DFT results

PBEsol run on LiSeSbS (space group No. 6), sheared by +3% between the [001] and [010] axes finished: average nearest-neighbor distance ⟨dNN⟩ = 2.545 angstrom, minimum distance from Sb to its nearest neighbors = 2.387 angstrom, longest Sb–neighbour distance in the first coordination sphere = 2.387 angstrom
PET-MAD-S 1.6 (machine-learned potential) run on LuScZnIn (space group No. 139), (110)-plane biaxial strain: +1.5% finished: lowest optical phonon frequency at Γ (imaginary shown as negative) = 66.87 cm^-1
PBEsol run on CsYSe₂ (space group No. 164) finished: E_form = -1.73 eV/atom
HSEsol run on Co7In (space group Fm-3m) (remark: without LO-TO splitting) finished: maximum zone-center phonon frequency (no LO-TO splitting) = 310 cm^-1
PBEsol run on Mg₂ZrTiO₆ (space group No. 12) finished: lowest optical phonon frequency at Γ (imaginary shown as negative) = -124.5 cm^-1, direction-averaged optical dielectric constant = 5.310, static refractive index n(0) averaged over directions = 2.304
rVV10 run on Ag₂HgSnS₂Se₂ (space group No. 42), (001)-plane biaxial strain: +2.4% finished: strain energy = 3.132 meV/atom, average of the two in-plane principal stresses (tension taken as positive) = 0.753 GPa
PBEsol run on Heusler VCo₂Al finished: DOS near EF (about ±0.4 eV) = 0.713 states/eV per atom, spin polarization near the Fermi level = 49.89 %, highest Γ-point phonon frequency of the simulation cell = 376.8 cm^-1, max. atomic spin moment ms = 0.900 Bohr magnetons; vs observed: ordered moment = 0.92 μB (for Co)
PBEsol run on Zn₂Ni₃Si (space group No. 166) finished: DOS near EF (about ±0.2 eV) = 0.353 states/eV per atom, modulus of rigidity (Hill average) = 79.18 GPa, Hill Young's modulus EH = 206.1 GPa, second-order elastic constant C11 = 267.4 GPa, second-order elastic constant C12 = 108.3 GPa, second-order elastic constant C13 = 121.5 GPa
HSE06 run on Sr₂NiCuAs₂ (space group No. 187), at the lattice parameters of Sr₂NiCuP₂ finished: calculated band gap Eg = 0.00 eV
HSE06 run on V₂TaC₂ (space group No. 15) finished: DOS near EF (about ±0.2 eV) = 0.349 states/eV per atom
LDA run on In₂Ga₃AlP₂As₄ (space group No. 1) finished: effective mass of electrons = 0.06 mₑ
HSE06 run on La₂GaSi₂Ge (space group No. 187), at the lattice parameters of La₂GaAl₂Ge finished: DOS near EF (about ±0.2 eV) = 0.518 states/eV per atom
r2SCAN run on Ca₂SnS₃ (space group No. 164) finished: mean atomic volume = 23.9 Å3/atom
r²SCAN+rVV10 run on ZrSi₃C₄ (space group No. 160), at the lattice parameters of TiSi₃C₄ finished: calculated band gap Eg = 1.33 eV
rev-vdW-DF2 run on PtSSe (space group No. 12) finished: lowest optical phonon frequency at Γ (imaginary shown as negative) = 96.03 cm^-1
LDA run on YNi₂GeSb (space group No. 107) (remark: without LO-TO splitting) finished: maximum zone-center phonon frequency (no LO-TO splitting) = 281 cm^-1
r2SCAN run on Mg3BeP2O (space group P4/mmm) finished: mean atomic volume = 17.1 Å3/atom
MACE-MPA-0+D3(BJ) (machine-learned potential) run on KNaTa₂O₆ (space group No. 225) finished: E_form = -2.86 eV/atom
HISS run on strontium hexafluorotitanate (space group No. 166) finished: calculated minimum direct band gap = 7.710 eV
MACE-MPA-0+D3(BJ) (machine-learned potential) run on monoclinic wolframite scandium niobate, [001] axis strained uniaxially by +2% finished: mean atomic volume = 11.9 Å3/atom
r2SCAN run on Mo₂RhNi (space group No. 123) finished: electrical resistivity at 300 K = 16.4 μΩ-cm
HSE06 run on Sn₃C₂Si₃ (space group No. 156) finished: E_form = 0.28 eV/atom
PBEsol run on BaAuZnIn (space group No. 160) finished: bulk modulus K = 49 GPa
HISS run on BeZn₄S₄Te (space group No. 160), [112̄0] axis strained uniaxially by -2.4% finished: calculated band gap Eg = 1.37 eV
SCAN run on BaZn₃Si (space group No. 107) finished: DOS near EF (about ±0.2 eV) = 0.376 states/eV per atom
HSE06 run on Ru₂CuNi (space group No. 25) finished: calculated band gap Eg = 0.00 eV
r2SCAN run on Cd₂SSe (space group No. 122) (remark: without LO-TO splitting) finished: maximum zone-center phonon frequency (no LO-TO splitting) = 275 cm^-1
PBEsol run on HfTa₃Rh₄ (space group No. 8) finished: crystal density = 14.79 g/cm3, average nearest-neighbor distance ⟨dNN⟩ = 2.624 angstrom, lattice constant a = 5.739 angstrom, unit-cell parameter b = 9.096 angstrom, unit-cell parameter c = 5.361 angstrom, lattice parameter β (conventional cell) = 114.6 deg
r2SCAN run on Rb₂NaGaI₄ (space group No. 10) finished: calculated minimum direct band gap = 3.489 eV
r²SCAN+SOC run on Sc₂CoAg (space group No. 123), under an applied pressure of 6 GPa finished: net magnetic moment μ = 0.15 Bohr magnetons per atom
r²SCAN0 run on PdPtSn2S8 (space group P-1) finished: calculated band gap Eg = 1.88 eV
r2SCAN run on zinc silicon arsenide (space group No. 160), (112̄0)-plane biaxial strain: +1% finished: DOS near EF (about ±0.2 eV) = 0.102 states/eV per atom, strain energy = 1.619 meV/atom, average of the two in-plane principal stresses (tension taken as positive) = 1.213 GPa